Calculated properties

When unstrained In (I4/mmm) is measured, the volume is 26.14 Å³/atom (diffraction).
Q: What does BLYP give for In (Im-3m) (-1% uniaxial strain along [111])?
A: The cell volume per atom is 31.5 A^3/atom.

Task: estimate the DFT (PBEsol) result for SbSe2F (Amm2).
Answer: cell volume per atom 33.3 A^3/atom

Q: What does PBE+D4 give for CdBaF2Cl2 (R-3m)?
A: The cell volume per atom is 25.0 A^3/atom.

Measurements on unstrained SnO (P4/nmm) find a volume of 18.13 Å³/atom (296 K, diffraction).
Task: estimate the PBE+D3(BJ) result for α-SnO (P4/nmm) (+3.6% biaxial strain in the (001) plane).
Answer: cell volume per atom 18.2 A^3/atom

Q: What does DFT (PBEsol) give for Mg4SSe3 (Pm)?
A: The cell volume per atom is 25.2 A^3/atom.

Q: What does DFT-LDA give for Ga3NPAs (P3m1)?
A: The cell volume per atom is 17.6 A^3/atom.

Q: What does DFT (PBE) give for GaInZn3O6 (R3m) (at 10 GPa)?
A: The cell volume per atom is 11.5 A^3/atom.

In the lab, PtFe3 (Pm-3m) shows a volume of 12.97 Å³/atom (diffraction).
Task: estimate the MEAM (force field) result for L12 PtFe3.
Answer: cell volume per atom 12.6 A^3/atom

In the lab, HgCsF3 (Pm-3m) shows a volume of 19.09 Å³/atom (diffraction).
Q: What does DFT-LDA give for cubic perovskite HgCsF3?
A: The cell volume per atom is 18.3 A^3/atom.

Task: estimate the revTPSS result for TaNbC2 (P-3m1).
Answer: cell volume per atom 11.7 A^3/atom

Task: estimate the DFT (PBE) result for NiPtSi2 (Pmn21).
Answer: cell volume per atom 13.9 A^3/atom

Q: What does PET-OMat-S (machine-learned potential) give for HgMg3S2Te2 (P3m1)?
A: The cell volume per atom is 29.0 A^3/atom.

In the lab, TiPt (Pm-3m) shows a volume of 16.26 Å³/atom (diffraction).
Task: estimate the DFT (PBE) result for B2 TiPt (Pm-3m).
Answer: cell volume per atom 16.0 A^3/atom

Q: What does DFT (PBEsol) give for La2YSc3O9 (P3m1)?
A: The cell volume per atom is 12.9 A^3/atom.

Task: estimate the DFT (PBE) result for Co7Hf4Ge6 (Im-3m) (-3% biaxial strain in the (001) plane).
Answer: cell volume per atom 13.7 A^3/atom

As measured, WSi2 (I4/mmm) has a volume of 13.48 Å³/atom (diffraction).
Task: estimate the PET-OMat-S (machine-learned potential) result for tetragonal WSi2.
Answer: cell volume per atom 13.7 A^3/atom

In the lab, BP (F-43m) shows a volume of 11.77 Å³/atom (diffraction).
Task: estimate the rev-vdW-DF2 result for BP (R3m).
Answer: cell volume per atom 15.9 A^3/atom

Task: estimate the DFT-LDA result for Mo2S3Te (P-6m2) (+2% biaxial strain in the (0001) plane).
Answer: cell volume per atom 19.3 A^3/atom

Q: What does GFN1-xTB (tight binding) give for BiPbSbTe4 (I-4m2) (at 2 GPa)?
A: The cell volume per atom is 30.4 A^3/atom.

Task: estimate the EAM (force field) result for FeCoPtNi (Pmmm) (+0.8% biaxial strain in the (010) plane).
Answer: cell volume per atom 11.8 A^3/atom

Measurements on unstrained SiO2 (P6222) find a volume of 13.23 Å³/atom (diffraction).
Task: estimate the non-SCC DFTB (tight binding) result for SiO2 (P6422) (+1% uniaxial strain along [11-20]).
Answer: cell volume per atom 13.1 A^3/atom

Q: What does r2SCAN meta-GGA give for Sr2ZrNbO6 (P4/mmm)?
A: The cell volume per atom is 13.7 A^3/atom.

Task: estimate the PBEsol+D3 result for Hg4SSeTe2 (P-42m).
Answer: cell volume per atom 29.7 A^3/atom

Q: What does MACE-MPA-0 (machine-learned potential) give for In7P3Sb4 (Imm2) (+0.5% uniaxial strain along [100])?
A: The cell volume per atom is 31.8 A^3/atom.

Q: What does MACE-MPA-0+D3(BJ) (machine-learned potential) give for Cu8O3S (P-42m) (remark: doubtful: it relaxed to a cell whose proportions differ from the given one's by over 8%)?
A: The cell volume per atom is 13.9 A^3/atom.

Q: What does GFN1-xTB (tight binding) give for ordered Ga0.75Al0.25As (Cm) (-1% biaxial strain in the (001) plane)?
A: The cell volume per atom is 23.2 A^3/atom.

Task: estimate the r2SCAN meta-GGA result for ordered Ta0.25Nb0.75P (Cc) (Cc order with 50% unlike pairs).
Answer: cell volume per atom 15.9 A^3/atom

Task: estimate the DFT (PBEsol) result for SrMnSbF (P4/nmm) (+0.75% biaxial strain in the (001) plane).
Answer: cell volume per atom 20.9 A^3/atom

Task: estimate the r²SCAN+rVV10 result for MoSnTe4 (P21/m).
Answer: cell volume per atom 28.8 A^3/atom

Measurements on unstrained LaAs (Fm-3m) find a volume of 29.09 Å³/atom (diffraction).
Q: What does revPBE+D3(BJ) give for rock-salt LaAs (Fm-3m) (-0.5% uniaxial strain along [111])?
A: The cell volume per atom is 28.3 A^3/atom.

Task: estimate the SCAN result for CsSnCl2Br (P4/mmm) (+2% biaxial strain in the (001) plane).
Answer: cell volume per atom 37.3 A^3/atom

Task: estimate the MACE-MPA-0 (machine-learned potential) result for Th2N2BrCl (P21/m).
Answer: cell volume per atom 20.7 A^3/atom